Calculated properties

Calculations on NiCo2Ga3 (P4/mmm) with DFT-PBEsol yield an average volume per atom of 11.6 Å³ per atom.

Calculations on AlGaAsSb (P3m1) with DFT-HSE06 yield a calculated VBM–CBM gap of 0.37 eV.

With DFT-r2SCAN, we obtain for Zr₂CuH₂ (zirconium copper hydride) (I4/mmm) (same cell size and shape as Zr₂PdH₂) a mean nearest-neighbor separation of 2.271 Å and an average Cu-site bond length (20 nearest neighbors) of 3.191 Å.

With DFT-PBEsol, we obtain for ScAu₅ intermetallic (P4/mmm) a near-Fermi-level density of states (DOS, window half-width ≈ 0.2 eV) of 0.383 states/eV per atom, a Drude plasma energy ħω_p averaged over directions of 5.324 eV, a Drude plasma frequency for light polarized in the basal plane of 5.686 eV, a Drude plasma energy ħω_p along the c axis of 4.515 eV, a ρ_0λ averaged over transport directions of 12.72 10⁻¹⁶ Ω m² and a (ρλ)_ab of 11.91 10⁻¹⁶ Ω m².

Measurements on unstrained GaLaO3 (R-3c) find a volume of 11.91 Å³/atom (diffraction). With WC, we obtain for rhombohedral GaLaO₃ (+3.6% (0001) biaxial strain) an average volume per atom of 12.4 Å³ per atom.

With DFT-r2SCAN, we obtain for Ca4AuCu (I422) a lowest optical phonon frequency at Γ (imaginary shown as negative) of -42.56 cm^-1.

With PET-OMAD-S (machine-learned potential), we obtain for CaMg5Bi4 (P-3m1) (remark: without LO-TO splitting) a highest optical phonon frequency at Γ of 228 cm^-1.

With Stillinger-Weber (force field), we obtain for ordered Hg₀.₇₅Zn₀.₂₅Se (R3m) an average volume per atom of 26.6 Å³ per atom.

Calculations on SrH₂CaO₂BrCl (Cm) (same cell size and shape as SrH₂PbO₂BrCl) with GW (G0W0@PBEsol) yield a calculated direct gap E_g,dir of 6.692 eV.

Calculations on TaCo2B2 (I4/mmm) (-0.75% biaxial strain in the (110) plane) with DFT-PBEsol yield a lowest optical phonon frequency at Γ (imaginary shown as negative) of 161.2 cm^-1.

Calculations on PbCl₃ (lead chloride) (Fm-3m) with vdW-DF yield a near-Fermi-level density of states (DOS, window half-width ≈ 0.4 eV) of 1.652 states/eV per atom.

Calculations on InGa2As2Sb (Cm) with DFT (LDA) yield a formation energy of -0.17 eV/atom.

Experimentally, AlSb (F-43m) has a cohesive energy of 160 kcal/mol (ZnS type, atomization enthalpy at 298 K, thermochemical cycle). Calculations on cubic AlSb with AFQMC yield an atomization energy per atom of 3.480 eV/atom.

With HISS+SOC, we obtain for NbMo2Se2Te4 (P3m1) a calculated VBM–CBM gap of 0.00 eV.

Calculations on YZrSnC (yttrium zirconium tin carbide) (P6₃mc) with SOGGA yield a formation energy of -0.77 eV/atom.

Calculations on MgPt₆Ag intermetallic (Fm-3m) with DFT-r2SCAN yield a λ of 0.444 and an electron mean free path λ (300 K) of 8.422 nm.

Calculations on MgCd3SeTe3 (Amm2) with DFT (LDA) (remark: doubtful) yield a total (electronic + ionic) dielectric constant of 10.8.

With DFT-HSE06, we obtain for Cu₃GeN (Pm-3m) a near-Fermi-level density of states (DOS, window half-width ≈ 0.2 eV) of 0.379 states/eV per atom.

Calculations on MgAuZn₂Se₄ (magnesium gold zinc selenide) (I-42m) with DFT-HSE06 (remark: doubtful: the cell is unstable against strain in DFT) yield a C11 of -28.31 GPa, a C12 of 142.5 GPa, a C13 of 52.21 GPa, a C33 of 87.43 GPa and a C44 of 20.59 GPa.

With DFT-PBEsol, we obtain for Ga₄PAs₂Sb (R3m) an average volume per atom of 23.4 Å³ per atom.

With PET-MAD-S 1.6 (machine-learned potential), we obtain for La₆Te₄SO (C2/m) a lowest optical phonon frequency at Γ (imaginary shown as negative) of 49.09 cm^-1.

As measured, Ta2C (P-3m1) has a volume of 13.77 Å³/atom (293 K, diffraction). With DFT-PBEsol, we obtain for Ta₂C (tantalum carbide) (P-31m) an average volume per atom of 13.6 Å³ per atom.

Calculations on CrB-type VB (Cmcm) (+1.2% biaxial strain in the (100) plane) with PET-OMAD-S (machine-learned potential) (remark: without LO-TO splitting) yield a highest optical phonon frequency at Γ of 753 cm^-1.

With r2SCAN+rVV10, we obtain for Pb₃Ge₂Si (P3m1) (same cell size and shape as Sn₃Ge₂Si) a calculated VBM–CBM gap of 0.00 eV.

Calculations on ordered Cd₀.₂₅Hg₀.₇₅Te (R3m) with GAM yield an average volume per atom of 39.3 Å³ per atom.

Calculations on Be₄IrAl intermetallic (F-43m) with DFT-HSE06 yield a calculated VBM–CBM gap of 1.19 eV.

With PBEsol0+SOC, we obtain for PbHg₂ZnS₄ (lead mercury zinc sulfide) (I-42m) (remark: without LO-TO splitting) a highest optical phonon frequency at Γ of 311 cm^-1.

Calculations on cinnabar (HgS) (+0.75% shear deformation between [0001] and [1-100]) with r2SCAN+D3(BJ) yield an elastic strain energy of 0.080 meV atom⁻¹ and a shear stress σ_s of 0.141 GPa.

With DFT-r2SCAN, we obtain for CaHfAu₂ intermetallic (P4/mmm) a (ρλ)_ab of 10.70 10⁻¹⁶ Ω m² and a ρ_0λ along c of 26.10 10⁻¹⁶ Ω m².

Calculations on Co₂AlRu₃Cu₂ intermetallic (I4mm) with DFT-PBEsol yield a formation energy of 0.05 eV/atom.

Calculations on PbGe₂Si₅ (R3m) with SevenNet-l3i5 (machine-learned potential) yield a compression modulus of 63 GPa.

With DFT-PBEsol, we obtain for Sc₂HfN (scandium hafnium nitride) (Immm) (-1.2% (001) biaxial strain) a lowest optical phonon frequency at Γ (imaginary shown as negative) of 158.8 cm^-1.